Calculated properties

According to GGA-PBEsol, AuCo3 (Pm-3m, no. 221) has a net magnetic moment μ of 1.30 Bohr magnetons per atom.
At the HSE06 level, an isolated sheet of BiSbS3 (R3m, no. 160) (2L) shows a calculated band gap of 1.07 eV.
At the r2SCAN+rVV10 level, Sn6Ge5Si (P1) shows a mean density of states in a window of roughly ±0.4 eV centred on EF of 0.067 states/eV per atom.
At the r²SCAN level, a neutral vacancy on the carbon sublattice in 211 MAX phase vanadium aluminum carbide (calculated in a cell of 32 atoms) shows a mean radial shift ⟨Δr⟩ of the defect's first neighbours (negative if inward) of -0.002 Å and a largest host-atom relaxation distance of 0.018 Å.
According to r²SCAN, CaSr2AsBr3 (P4/mmm, no. 123) has a volume of 33.4 Å³ per atom.
According to optB88-vdW, the (110) surface of β-brass (CuZn) (Pm-3m) (8.2 Å film) has a mean density of states in a window of roughly ±0.2 eV centred on EF of 0.284 states/eV per atom.
At the BLYP level, germanium-site gallium in spinel nickel germanate (1/4 substitution) (remark: doubtful: it includes the strain energy of another functional's geometry) shows a ΔE_sub of -0.58 eV.
According to HSE03, Zn3Mg4O7 (C2/m, no. 12) has a calculated largest eigenvalue gap in the neighborhood of the Fermi level of 3.583 eV and a calculated gap between the highest occupied and lowest unoccupied levels of 3.583 eV.
At the PBE+D3(BJ) level, an isolated sheet of skippenite (Bi2Se2Te) (2L) shows an electron affinity χ of 4.79 eV.
At the r²SCAN level, NbTa2TiC4 (Cmmm, no. 65) shows a cell length a of 6.286 Å, a cell parameter along the b axis of 8.870 Å and a lattice constant c of 3.140 Å.
At the GGA-PBE level, the (11-20) surface of Cd3Se2Te (P3m1) (4.4 Å film) shows an ionization potential (IP) of 5.52 eV.
At the PW91 level, the (1 0 0) face of TaBiTe4 (Pmn2_1, no. 31) (5.8 Å thin film) (remark: doubtful: it includes the strain energy of another functional's geometry) shows a specific surface energy of 0.34 J/m².
According to GGA-PBE, FeSi-type manganese monosilicide has a cell length a of 4.518 Å, a ρ of 5.979 g/cm3, an average nearest-neighbor distance of 2.280 Å and a minimum nearest-neighbour distance of 2.280 Å. When MnSi (P213) is measured, a = 4.557 Å (cubic) and the density is 5.85 g/cm³ (cubic, theoretical density).
According to LDA, the (110) surface of rutile TiO2 (P42/mnm) (6.4 Å film) has a calculated band gap of 2.35 eV. In the lab, bulk TiO2 (rutile, P42/mnm) shows a band gap of 3.03 eV.
According to HSEsol, the (1 0 0) face of ZnLaSbO (P4/nmm, no. 129) (4.2 Å thin film) has a calculated minimum direct band gap of 1.252 eV.
According to LAK, the (1 1 1) face of C (carbon) (Fd-3m, no. 227) (slab thickness 12.4 Å, H-passivated) (remark: doubtful: it includes the strain energy of another functional's geometry) has a γ (relative to bulk and molecular H2) of -1.188 J/m².
At the PET-OMat-S (machine-learned potential) level, neutral antisite antimony on the arsenic sublattice (site 1 of 3) in Ga5As3Sb2 (Cm, no. 8) (vs. pure elements, 30 atoms/cell) shows a ΔEf of 0.41 eV.
According to GGA-PBE, the (1 1 0) face of AlZnPdSc (F-43m, no. 216) (4.5 Å thin film) has a mean density of states in a window of roughly ±0.2 eV centred on EF of 0.630 states/eV per atom.
According to GGA-PBEsol, NaOH (Pbcm) has a cell length a of 3.082 Å, a cell parameter along the b axis of 5.983 Å and a lattice constant c of 6.190 Å.
At the PET-OMat-S (machine-learned potential) level, Sn2CuCo (P-3m1, no. 164) shows an elastic tensor component C44 of 51.63 GPa, a Poisson's ratio (Voigt–Reuss–Hill average) of 0.336, an isotropic aggregate VP of 4.158 km/s, an isotropic aggregate VS of 2.065 km/s and an elastic-constant Debye temperature TD of 262.8 K.
At the GGA-PBE level, the (1 0 0) face of NiFeSi2 (P2_1, no. 4) (8.9 Å thin film) (remark: doubtful) shows an average nearest-neighbor distance of 2.324 Å, a slab thickness between the outermost nuclei of 7.301 Å and a minimum nearest-neighbour distance of 2.288 Å.
According to GGA-PBE, a sheet of FePTe3 has an ionization potential (IP) of 4.71 eV.
According to RPBE, the (001) surface of rock-salt SnSe (Fm-3m) (6.0 Å film) has an electron affinity χ of 3.26 eV. Experiment gives SnSe (orthorhombic (GeS-type, Pnma)) an electron affinity of 4.03 eV ((100) face, photoemission plus optical absorption).
According to LDA, the (1 1 0) face of zinc blende indium(III) antimonide (F-43m, no. 216) (7.0 Å thin film) has an electron affinity χ of 4.55 eV. When it is measured, the electron affinity is 4.59 eV (single crystal, (110) face, photoelectric threshold minus gap).